Simulation summary

| crystal | space group | method | result | measured |
|---|---|---|---|---|
| TlBiO$_2$Br$_2$ | Pmmn, orthorhombic | HSE06 hybrid DFT | calculated smallest valence-to-conduction band separation at the same k-point 2.06 eV; calculated band-gap energy (incl. SOC) 1.76 eV | - |
| CsNaAg$_2$Te$_2$ | P-6m2, hexagonal | HSE06 hybrid DFT | calculated smallest valence-to-conduction band separation at the same k-point 1.07 eV | - |
| Fe$_2$SiO$_5$ | I4$_1$/amd, tetragonal | r²SCAN+U | calculated smallest valence-to-conduction band separation at the same k-point 1.66 eV | - |
| K$_2$Pb$_2$S$_3$ | I2$_1$3, cubic | HSE06 hybrid DFT | calculated smallest valence-to-conduction band separation at the same k-point 2.27 eV | - |
| α-PbF$_2$ | - | PBE0 | calculated smallest valence-to-conduction band separation at the same k-point 6.59 eV; ρ$_{calc}$ 8.20 g/cm3 | density 8.37 g/cm³ (α, PbCl2 type, X-ray); PbF2 (CaF2 type, Fm-3m): band gap 5.0 eV (approximate) |
| V$_3$F$_8$ | C2/m, monoclinic | r²SCANh | calculated smallest valence-to-conduction band separation at the same k-point 0.62 eV; ρ$_{calc}$ 3.61 g/cm3 | - |
| K$_3$Na$_2$Th$_2$F$_{13}$ | Amm2, orthorhombic | r2SCAN meta-GGA | calculated smallest valence-to-conduction band separation at the same k-point 6.04 eV | - |
| Ba10N5BrCl4 | R-3m | HSE06 hybrid DFT | calculated smallest valence-to-conduction band separation at the same k-point 1.90 eV | - |
| InAl$_4$P$_5$ | I-4, tetragonal | r²SCANh | calculated smallest valence-to-conduction band separation at the same k-point 2.89 eV; ρ$_{calc}$ 2.94 g/cm3; energy relative to the most stable decomposition products 2 meV/atom | - |
| BeGa$_2$S$_4$ | P-42m, tetragonal | HSEsol | calculated smallest valence-to-conduction band separation at the same k-point 3.39 eV; ρ$_{calc}$ 3.54 g/cm3; energy relative to the most stable decomposition products 11 meV/atom | - |
| KNaF$_2$ | Pnma, orthorhombic | HSE06 hybrid DFT | calculated smallest valence-to-conduction band separation at the same k-point 8.17 eV | - |
| CsBa$_2$TaNb$_2$O$_8$S$_2$ | P4/mmm, tetragonal | GGA-PBE | calculated smallest valence-to-conduction band separation at the same k-point 1.57 eV | - |
| Ca$_2$SeI$_2$ | R-3m, rhombohedral | HSE06 hybrid DFT | calculated smallest valence-to-conduction band separation at the same k-point 4.56 eV | - |
| PbSiO$_3$ | R-3, rhombohedral | r2SCAN meta-GGA | calculated smallest valence-to-conduction band separation at the same k-point 4.12 eV | - |
| Cu2ZnTiS4 | No. 82 | HSE06 hybrid DFT | calculated smallest valence-to-conduction band separation at the same k-point 2.21 eV; ρ$_{calc}$ 3.97 g/cm3 | - |
| columbite CaNb$_2$O$_6$ | - | HSE06 hybrid DFT | calculated smallest valence-to-conduction band separation at the same k-point 5.54 eV; ρ$_{calc}$ 4.71 g/cm3; energy relative to the most stable decomposition products -34 meV/atom | density 4.72 g/cm³ |
| NaHg2O2Br | C2/c | HSE06 hybrid DFT | calculated smallest valence-to-conduction band separation at the same k-point 3.66 eV | - |
| 3R-AgGaO$_2$ | - | HSE06 hybrid DFT | calculated smallest valence-to-conduction band separation at the same k-point 3.45 eV; ρ$_{calc}$ 7.23 g/cm3; energy relative to the most stable decomposition products -36 meV/atom | AgGaO2 (Pna21): band gap 2.19 eV (powder) |
| ZrSnCl$_6$ | R-3, rhombohedral | HSE06 hybrid DFT | calculated smallest valence-to-conduction band separation at the same k-point 3.26 eV | - |
| Cu$_2$SiTe$_3$ | Cc, monoclinic | HSE06 hybrid DFT | calculated smallest valence-to-conduction band separation at the same k-point 0.95 eV | - |
| NaBrO3 | P213 | HSE06 hybrid DFT | calculated smallest valence-to-conduction band separation at the same k-point 6.35 eV | - |
| K$_4$CuO$_2$I$_2$ | Ibam, orthorhombic | r²SCAN+rVV10 | calculated smallest valence-to-conduction band separation at the same k-point 1.38 eV | - |
| N$_2$SeS$_2$O$_2$ | C2/c, monoclinic | r²SCAN+D4 | calculated smallest valence-to-conduction band separation at the same k-point 1.76 eV | - |
| Th2O2NH | P-4m2 | HSE06 hybrid DFT | calculated smallest valence-to-conduction band separation at the same k-point 3.41 eV | - |
| CaCdB2O5 | P1 | HSE06 hybrid DFT | calculated smallest valence-to-conduction band separation at the same k-point 4.92 eV | - |
| RaSrHf$_2$O$_6$ | Imm2, orthorhombic | HSE06 hybrid DFT | calculated smallest valence-to-conduction band separation at the same k-point 5.49 eV | - |
| Li7CuFe2O10 | C2 | r2SCAN meta-GGA | calculated smallest valence-to-conduction band separation at the same k-point 1.10 eV | - |
| TlC$_4$N$_3$ | R-3c, rhombohedral | r²SCAN+rVV10 | calculated smallest valence-to-conduction band separation at the same k-point 2.98 eV | - |
| Ra$_2$BaPtPo$_2$ | P-3m1, trigonal | r²SCAN+rVV10 | calculated smallest valence-to-conduction band separation at the same k-point 1.43 eV | - |
| RbCu$_2$TaTe$_4$ | Ama2, orthorhombic | GGA-PBE | calculated smallest valence-to-conduction band separation at the same k-point 1.24 eV | - |
| Tl$_4$BiO$_2$F$_3$ | P4/nmm, tetragonal | HSE06 hybrid DFT | calculated smallest valence-to-conduction band separation at the same k-point 2.16 eV | - |
| Na2Fe(CO3)2 | R-3 | HSE06 hybrid DFT | calculated smallest valence-to-conduction band separation at the same k-point 3.82 eV | - |